{"compound": "tetragonal SrCoGa5 intermetallic", "space_group": "No. 123", "method": "HSEsol", "density of states within about 0.4 eV of the Fermi level [states/eV per atom]": 0.302}
{"compound": "Hf2WTiO8", "space_group": "Pm", "method": "HSE", "remark": "doubtful: the cell isn't fully relaxed", "density of states within about 0.4 eV of the Fermi level [states/eV per atom]": 0.005, "largest spin moment on one atom [μB]": 0.751}
{"compound": "orthorhombic Cr3Co5 intermetallic", "space_group": "No. 65", "method": "GGA-PBEsol", "density of states within about 0.4 eV of the Fermi level [states/eV per atom]": 1.286, "spin polarisation near the Fermi level [%]": -2.65, "shear modulus (Hill average) [GPa]": 156.1, "Young's modulus (Hill average) [GPa]": 394.6, "largest spin moment on one atom [μB]": 0.213, "Poisson's ratio (Hill average)": 0.264}
{"compound": "LaVO3", "space_group": "Pnma", "method": "vdW-DF-cx", "remark": "not the ground state", "density of states within about 0.4 eV of the Fermi level [states/eV per atom]": 0.489, "spin polarisation near the Fermi level [%]": 86.95, "largest spin moment on one atom [μB]": 1.673, "experimental value": "ordered moment = 1.3 μB (distorted perovskite, for V, neutron scattering)"}
{"compound": "orthorhombic CoNi3Si8 (cobalt nickel silicide)", "space_group": "No. 65", "system": "neutral Ni monovacancy (site 2 of 2), 24-atom cell", "method": "r²SCAN", "density of states within about 0.4 eV of the Fermi level [states/eV per atom]": 0.215}
{"compound": "trigonal Ba2Mg6Ga3 intermetallic", "space_group": "No. 157", "system": "neutral Mg-on-Ba antisite, 33-atom cell", "method": "TM", "remark": "doubtful: the cell's symmetry or starting geometry may have kept it from a lower structure", "density of states within about 0.4 eV of the Fermi level [states/eV per atom]": 0.625}
{"compound": "cubic TaFe4In intermetallic", "space_group": "No. 216", "method": "HISS", "density of states within about 0.4 eV of the Fermi level [states/eV per atom]": 0.422, "spin polarisation near the Fermi level [%]": -48.93, "largest spin moment on one atom [μB]": 3.015}
{"compound": "OsKOBr4", "system": "Ba dopant on a K site in a sheet, 1 in 4", "method": "optB86b-vdW", "density of states within about 0.4 eV of the Fermi level [states/eV per atom]": 0.691, "spin polarisation near the Fermi level [%]": -3.21, "largest spin moment on one atom [μB]": 0.111}